Calculations on a Bi substitutional on S (Bi_{S}) in wurtzite CdS in #186 (1 of 18 replaced) with PBEsol yield a lattice constant a of 4.139 Å, a lattice constant c of 6.810 Å, a mean distance from the doped site to its 4 nearest neighbours of 2.797 Å and a change in volume per atom of 2.233 %.

Calculations on the HfZrN2 (100) surface in #59 (d_slab = 9.4 Å) with PBEsol yield a mean distance to the nearest neighbour of 2.171 Å, a distance between the film's outermost nuclei of 7.833 Å and a shortest distance between two atoms of 2.068 Å.

Calculations on a Se substitutional on S (Se_{S}) (next to 2 Mo and 1 Ti) in TiMo2ReS8 in #25 (1 of 16 replaced) with PBE+D3(BJ) yield a substitution energy of 0.54 eV.

Calculations on Al4PAs2Sb in P3m1 with HSE06+D3(BJ) yield a computed widest gap near the Fermi level of 1.229 eV and a computed gap between filled and empty levels of 1.229 eV.

Calculations on NiPdPt2Co4O8 in #12 with HSEsol (remark: doubtful: a missing or small moment may come from starting with too little spin, or none) yield a largest spin moment on one atom of 0.001 μB.

With PET-OMat-S+D3(BJ) (machine-learned potential), we obtain for a Bi substitutional on Sn (Bi_{Sn}) in ZnSnO3 in #155 (1 of 8 replaced) a substitution energy of 2.50 eV.

With PBE, we obtain for a neutral Ga self-interstitial (Ga_{i}) in InGa2AlO6 in #146 (supercell of 40 atoms) a largest shift of a host atom of 1.398 Å.

With PBE, we obtain for Y2Lu2SO5 in #5 an electron effective mass of 0.40 m_e.

With MACE-MPA-0 (machine-learned potential), we obtain for the CrB-type ZrNi (001) surface (d_slab = 6.1 Å) a surface energy of 1.75 J/m2.

Calculations on a neutral Si vacancy (10-fold site) in HfTa2Si6 in C222 (36-atom cell, from the pure elements) with PBEsol yield a formation energy of 3.02 eV.

With LDA, we obtain for a Sb substitutional on S (Sb_{S}) (site 2 of 4) in MgZn4S4Se in #8 (1 of 12 replaced) (remark: doubtful: the moment doesn't fit the electron count, so bands are partly filled on this k-mesh) a net spin moment of the cell of 0.706 μB and a largest spin moment on one atom of 0.368 μB.

Calculations on the KMgSb (100) surface in #129 (d_slab = 4.8 Å) with PBE yield a surface energy of 0.36 J/m2.

Calculations on the (111) surface of diamond cubic Si in Fd-3m (15.7 Å film, hydrogen-capped) with PBE0@PBE yield a computed smallest direct gap of 3.050 eV. Measurements on bulk Si (diamond, Fd-3m) find a smallest direct gap of 3.4 eV (approximate).

With PBE, we obtain for ScBr2Cl in #6 (remark: doubtful: it relaxed to a cell whose proportions differ from the given one's by over 8%) a hole mass (harmonic mean over directions) of 0.721 m_e.

Calculations on a Sb substitutional on Si (Sb_{Si}) in Pt2GeSi in #26 (+1% biaxial strain in the (001) plane (indexed on the ordered cell), 25% Sb doping) with MS2 yield a density of states within about 0.4 eV of the Fermi level of 0.287 states/eV per atom.

Calculations on AgAl in #166 with PBEsol yield a density of states within about 0.2 eV of the Fermi level of 0.363 states/eV per atom.

With PBE, we obtain for a neutral Si monovacancy (V_{Si}) (next to 2 Si, 4 Ti and 3 Zr) in ZrTiSi2 in #31 (supercell size: 32 atoms, reference: pure elements) (remark: doubtful: it includes the strain energy of another functional's geometry) a formation energy of 2.70 eV.

With LDA, we obtain for a neutral P monovacancy (V_{P}) (next to 3 Ca and 6 Li) in LiCaP in #157 (supercell size: 27 atoms, reference: pure elements) (remark: doubtful: it includes the strain energy of another functional's geometry) a formation energy of 4.24 eV.

Calculations on the RuIr (11-20) surface in #166 (d_slab = 4.1 Å) with PW91 yield a work function of 4.40 eV.

Calculations on Nb substituting for W in a sheet of WSe2 (8.33% Nb) with PBEsol yield a work function of 5.30 eV.

With PET-OMat-S+D3(BJ) (machine-learned potential), we obtain for In4AlAs2Sb3 in #160 a volume of 31.2 Å³/atom.

Calculations on the Nb2AsP (010) surface in #44 (d_slab = 6.9 Å) with PBE yield a mean distance to the nearest neighbour of 2.514 Å, a distance between the film's outermost nuclei of 5.609 Å and a shortest distance between two atoms of 2.470 Å.

With vdW-DF2, we obtain for a Fe substitutional on Zr (Fe_{Zr}) in cubic BaZrO3 (1 of 8 replaced) a net spin moment of the cell of 4 μB and a largest spin moment on one atom of 3.341 μB.

With PBE, we obtain for HfTi2VO8 in #8 a mean distance from Ti to its 5 nearest neighbours of 1.968 Å and a mean distance from Hf to its 5 nearest neighbours of 2.028 Å.

With HSE06@PBE, we obtain for the anatase HfO2 (001) surface (d_slab = 13.1 Å) an electron affinity of 1.70 eV. In the lab, HfO2 (phase not stated) shows an electron affinity of 2.5 eV.

Calculations on monoclinic Cu2GeS3 in #9 with PBE (remark: doubtful: the gap is so narrow that the bands may be crossed or inverted) yield a computed band gap of 0.09 eV. Experimentally, it has a band gap of 1.65 eV (powder, 295 K, quantum-efficiency edge).

Calculations on a F substitutional on C (F_{C}) in Zr3CN in #161 (1 of 6 replaced) with PBE yield a substitution energy of -2.31 eV.

With HSE06@PBE, we obtain for the MgZnO2 (010) surface in #8 (d_slab = 6.5 Å) an electron affinity of 3.27 eV.

With LDA, we obtain for the CoNiSi4 (100) surface in #59 (d_slab = 7.5 Å) a density of states within about 0.2 eV of the Fermi level of 0.417 states/eV per atom.

With LDA, we obtain for Ge2Si3C3Sn2 in P3m1 a density of states within about 0.4 eV of the Fermi level of 0.082 states/eV per atom.

Calculations on Zr substituting for La in LaB6 in Pm-3m (1 in 4) with r²SCAN yield a lattice constant a of 4.140 Å, a mean distance from the doped site to its 24 nearest neighbours of 3.092 Å and a change in volume per atom of -0.942 %.

Calculations on a 2D form of δ-GaSe in #186 (3L) with GLLB-SC yield a computed band gap of 2.13 eV. As measured, GaSe (P63mc) has a band gap of 3.5 eV (film, 1 layer, 77 K, scanning tunnelling spectroscopy).